DFT results

SevenNet-0 (machine-learned potential) predicts that MnNi2Al in Fm-3m (-3% uniaxial strain along [001]) has an E(ε) − E(0) of 0.985 meV per atom and an applied uniaxial stress (σ > 0 for tension) of -1.025 GPa.
PBEsol predicts that ScGaN₂ in P4/mmm (on the lattice of ScAlN2) has a C44 of 162.6 GPa.
PBEsol predicts that rutile titania has a structural energy difference relative to the P6422 form of -106.2 meV per atom.
PBE predicts that SnWO₅ in Pm (-2.4% uniaxial strain along [001]) has a computed E_g of 0.6 eV.
PBEsol gives cesium sodium lanthanum chloride in Fm3̄m (on the lattice of Cs2NaInCl6) a mean distance to the closest neighbouring atom of 2.806 angstrom and a ⟨d⟩ from the La site to its 6 NNs of 2.683 angstrom.
Measurements on unstrained InSb (F-43m) find a volume of 34.12 Å³/atom (diffraction). PBEsol gives zinc-blende InSb in F-43m (+1.5% biaxial strain in the (001) plane) a volume per atom of 35 Å^3/atom.
PBEsol predicts that YSc₂InN₄ in Cm (+0.5% uniaxial strain along [100]) has a hole effective mass m_h* harmonically averaged over directions of 0.413 m_0, an E(ε) − E(0) of 0.277 meV per atom and an applied uniaxial stress (σ > 0 for tension) of 1.589 GPa.
PET-OMat-S (machine-learned potential) gives La3TiAl2O9 in P4/mmm (+1% biaxial strain in the (001) plane) an E(ε) − E(0) of 2.439 meV per atom and an average in-plane normal stress (+ tensile, − compressive) of 3.328 GPa.
Experiment gives BAs (cubic, F-43m) a Poisson's ratio of 0.22. GFN1-xTB (tight binding) gives boron monoarsenide in P6̄m2 a C33 of 23.79 GPa, a C44 of 1.84 GPa and a ν_H of 0.287.
PBE predicts that FeCo₃ in Pmm2 (-3% biaxial strain in the (010) plane, other dimensions held) has a magnetic moment per atom of 1.8 μB/atom.
r2SCAN gives Ru₂Co₂NiSi₁₀ in R3m (+1% biaxial strain in the (0001) plane) a volume per atom of 14 Å^3/atom.
PBE gives Pb₂ZnSSe₂ in I4̄m2 (on the lattice of Cd2ZnSSe2) a lowest zone-center optical phonon frequency (negative if imaginary) of -85.42 cm^-1.
PET-OMat-S+D3(BJ) (machine-learned potential) predicts that InGa3Te4 in P3m1 (on the lattice of InGa3Se4) has a lowest zone-center optical phonon frequency (negative if imaginary) of 21.93 cm^-1.
PBE predicts that CdZnSSe in Pmm2 has a bulk modulus B_0 of 55 GPa.
r2SCAN gives W₂TiN₃ in P6̄m2 a ρ of 12.58 g/cc, a mean distance to the closest neighbouring atom of 2.157 angstrom, an a of 2.872 angstrom, a c-axis lattice parameter of 8.452 angstrom and a ⟨d⟩ from the Ti site to its 6 NNs of 2.199 angstrom.
Tersoff (force field) predicts that Ge3Si7 in R3m has a bulk modulus B_0 of 91 GPa.
PBE gives SbTe in Fm-3m an electronic DOS in a window of about ±0.2 eV centered on the Fermi energy of 0.643 states/eV per atom and an average Fermi velocity of 13.55 10⁵ m/s.
PBEsol gives Al₃N₂P in Imm2 a computed E_g of 0.0 eV.
MACE-MPA-0+D3(BJ) (machine-learned potential) predicts that Al4PAs3 in Cm (-2.25% biaxial strain in the (001) plane) has an E(ε) − E(0) of 8.515 meV per atom and an average in-plane normal stress (+ tensile, − compressive) of -2.758 GPa.
SevenNet-0 (machine-learned potential) predicts that Hf₃CN₂ in C2/m (C2/m order with 50% unlike pairs) has a formation energy per atom of -1.6 eV/atom.
HSE06@PBE gives Li₂NbBiO₆ in R3 (-1.5% biaxial strain in the (0001) plane) a computed lowest direct band-gap energy E_dir of 3.066 eV.
PBEsol predicts that 4H-ZnS in P63mc (+4.5% shear strain between [11-20] and [1-100]) has a mean distance to the closest neighbouring atom of 2.313 angstrom, a min. S–1NN distance of 2.312 angstrom and a distance from S to its farthest first-shell neighbor of 2.328 angstrom.
PBE+D3(BJ) gives Cd₂SnZnO₄ in Pmm2 (-1.5% uniaxial strain along [001], other dimensions held) a mean distance to the closest neighbouring atom of 2.062 angstrom, a min. Cd–1NN distance of 2.152 angstrom and a distance from Cd to its farthest first-shell neighbor of 2.233 angstrom.
GFN1-xTB (tight binding) predicts that Al₅P₄As in Cm has a lowest zone-center optical phonon frequency (negative if imaginary) of 78.49 cm^-1.
PBE predicts that MoReS₄ in P6̄m2 has an electronic DOS in a window of about ±0.2 eV centered on the Fermi energy of 0.569 states/eV per atom, a spin polarisation in the vicinity of the Fermi level of 13.51 % and a maximum local spin moment of 0.282 Bohr magnetons.
rev-vdW-DF2 predicts that TlI-type tin(II) sulfide (+0.8% uniaxial strain along [001]) (remark: without LO-TO splitting) has a highest optical phonon frequency at Γ of 234 cm^-1.
r2SCAN+rVV10 predicts that LaYSc₂O₆ in P4/mmm (remark: doubtful) has a hole effective mass m_h* harmonically averaged over directions of 0.734 m_0.
In the lab, NiSi2 (Fm-3m) shows a volume of 13.17 Å³/atom (diffraction). AM05 predicts that NiSi2 in I4/mmm has a volume per atom of 12 Å^3/atom.
PBEsol predicts that HfSiC₂ in P6₃mc (+0.8% biaxial strain in the (0001) plane) has a computed lowest direct band-gap energy E_dir of 1.141 eV.
Experimentally, AgCl (Fm-3m) has a highest zone-centre phonon of 105 cm⁻¹ (290 K, far-infrared reflection). PBEsol predicts that silver(I) chloride in P6₃mc (remark: without LO-TO splitting) has a highest optical phonon frequency at Γ of 210 cm^-1.
Experimentally, Ag3AsS3 (R3c) has a formation enthalpy of -121.4 kJ/mol (powder, 298 K, EMF with solid electrolyte). SevenNet-0 (machine-learned potential) gives proustite silver orthothioarsenite (remark: doubtful: it relaxed to a cell whose proportions differ from the given one's by over 8%) a formation energy per atom of -0.1 eV/atom.
LDA predicts that IrNiSi₄ in R3̄m has an electronic DOS in a window of about ±0.2 eV centered on the Fermi energy of 0.228 states/eV per atom.